First-principles data

formula	symmetry	case	functional	remark	mean atomic volume [Å³ per atom]	measured
Ba2ZrTiO6	P4/mmm	+2% uniaxial strain along [001]	r2SCAN	-	14.0	-
SrLaGaO4 (strontium lanthanum gallate)	No. 107	-1% uniaxial strain along [110]	PBEsol	-	13.1	-
PbGeO4	No. 65	-	SCAN	-	11.6	-
berlinite-type gallium phosphate	-	+0.75% biaxial strain in the (0001) plane	SevenNet-0+D3(BJ) (machine-learned potential)	-	13.1	unstrained GaPO4 (P3121): volume 12.60 Å³/atom (173 K, diffraction)
CdZnV2S7	C2	-	PBE	-	24.1	-
trigonal cesium antimony chloride	No. 150	at 2 GPa	SevenNet-0 (machine-learned potential)	-	31.1	Cs3Sb2Cl9 (P321) at ambient pressure: volume 33.68 Å³/atom (diffraction)
Sn2Si4C5Ge	Pm	-2.4% uniaxial strain along [100]	PBEsol	-	13.1	-
Cu2Si	No. 194	at 6 GPa	r2SCAN	-	11.8	-
CuNiMn2Sb2	No. 160	+0.8% uniaxial strain along [0001]	PET-OMat-S (machine-learned potential)	-	18.2	-
ScRhLi2O4	No. 164	-	r2SCAN	-	12.3	-
Au6Cs4S5	No. 157	at 0.5 GPa	PBEsol	-	31.0	Au6Cs4S5 (P31m) at ambient pressure: volume 32.04 Å³/atom (diffraction)
ordered Hf0.25Ti0.75O2	No. 8	-0.5% biaxial strain in the (100) plane	PW91	-	12.8	-
ordered W0.75Mo0.25O3	No. 107	+0.75% biaxial strain in the (100) plane	PBEsol	-	14.1	-
La2MnFeO6	R-3	+1% uniaxial strain along [0001]	PBEsol	not the ground state	11.7	-
MoW2O9	No. 164	+2% biaxial strain in the (0001) plane	PET-OMat-S (machine-learned potential)	-	14.4	-
V2HfC2Si	No. 156	-	PET-OMat-S (machine-learned potential)	-	12.1	-
As8S9	No. 166	-	PBE+D3(BJ)	-	20.0	As8S9 (P2/c): volume 25.21 Å³/atom (diffraction)
NbHfO4	No. 109	-	PBE	-	12.4	-
Pb6S3Se2Te	No. 10	-1% uniaxial strain along [100]	PET-OMat-S (machine-learned potential)	-	29.4	-
NbZrHfVO8	No. 82	at 3 GPa	MACE-MPA-0 (machine-learned potential)	-	11.0	-
CdMg3S3Te	P3m1	+1% biaxial strain in the (0001) plane	PET-MAD-S 1.6+D3(BJ) (machine-learned potential)	-	25.6	-
ordered GaTe0.5S0.5	No. 166	-	PBEsol	-	20.8	-
HfZrSe4	P21/m	-	PBEsol	-	26.6	-
CuPt-ordered In0.5Ga0.5Sb	-	-2.4% biaxial strain in the (0001) plane	PET-MAD-S 1.6 (machine-learned potential)	-	30.9	-
NbZrHf2O8	No. 25	-	PBE	-	11.2	-
VBiC2	No. 186	+1.2% biaxial strain in the (0001) plane	PBE+D3(BJ)	-	16.7	-
ordered Sn0.3125Si0.6875	No. 6	-	PET-MAD-S 1.6 (machine-learned potential)	-	24.3	-
TiTaGe2Si2	F222	-	LDA	-	14.6	-
HfTiCN	No. 123	-	PET-OMat-S (machine-learned potential)	-	11.2	-
MoVS4	P-6m2	+1.5% biaxial strain in the (0001) plane	PBE+D3(BJ)	-	17.3	-
Si3As4	No. 176	-	PET-OMat-S (machine-learned potential)	-	25.5	-
AlIn2YO6	No. 146	-	PBE	-	12.5	-